Calculated properties

(0001)-oriented beta-Si3N4 surface in P63/m, no. 176, t_film = 4.4 Å by GGA-PBE => electron affinity 4.65 eV [expt.: Si3N4 (amorphous): electron affinity = 2 eV]
As in Cmce, sheet, 3 layers by LDA => electron affinity 4.41 eV
(100)-oriented monoclinic AlGaS3 surface in C2/m, no. 12, t_film = 7.6 Å by PBEsol+D3 => electron affinity 5.48 eV
(010)-oriented orthorhombic BiCuTeSe surface in Pmc21, no. 26, t_film = 8.7 Å by GGA-PBE => electron affinity 4.45 eV
(10-11)-oriented hexagonal-diamond Ge surface, slab thickness 7.7 Å, H-passivated by GGA-PBEsol => electron affinity 3.56 eV
Li3Al2GaO6 in C2/m, (010) surface, 4.3 Å film by GGA-PBE => electron affinity 2.94 eV
rhombohedral GeSe, free-standing 2D crystal, 2 monolayers by LDA (remark: doubtful) => electron affinity 3.91 eV [expt.: GeSe (Pnma): electron affinity = 4.27 eV (ionisation energy less the band gap)]
(11-20)-oriented trigonal Cd2MgSeTe2 surface in P3m1, no. 156, t_film = 4.5 Å by PBEsol+D3 => electron affinity 3.23 eV